Calculated properties

Ti2CaBaO6 [P4/mmm] (-1% uniaxial strain along [001]) was studied in GGA-PBE, where its electron effective mass equals 0.59 m_e. Al4TeSeS2 [P3m1] was studied in optB86b-vdW, where its hole mass (harmonic mean over directions) equals 0.311 m_e. petedunnite (CaZnSi2O6) [C2/c] was studied in LDA (remark: without LO-TO splitting), where its highest zone-center phonon equals 1043 cm-1. Within HSE06@PBE, Ge6SSe3Te2 [Pm] is found to have a theoretical band gap of 0.50 eV. Within GGA-PBEsol, Ga6Co6Mg [P6/mmm] is found to have a density of states within about 0.4 eV of the Fermi level of 0.975 states/eV per atom, a spin polarisation near the Fermi level of -48.88 % and a largest spin moment on one atom of 0.551 μB. Within GGA-PBEsol, monoclinic NiP2 [C2/c] (-1.6% biaxial strain in the (100) plane) is found to have a lowest optical phonon at the zone centre (negative if imaginary) of 91.56 cm⁻¹. ZnHgOsMo [P4mm] (at 8 GPa) was studied in GGA-PBEsol, where its volume equals 14.9 Å³/atom. B3 MgO was studied in revPBE, where its volume equals 12.6 Å³/atom. When MgO (Fm-3m) is measured, the volume is 9.34 Å³/atom (diffraction).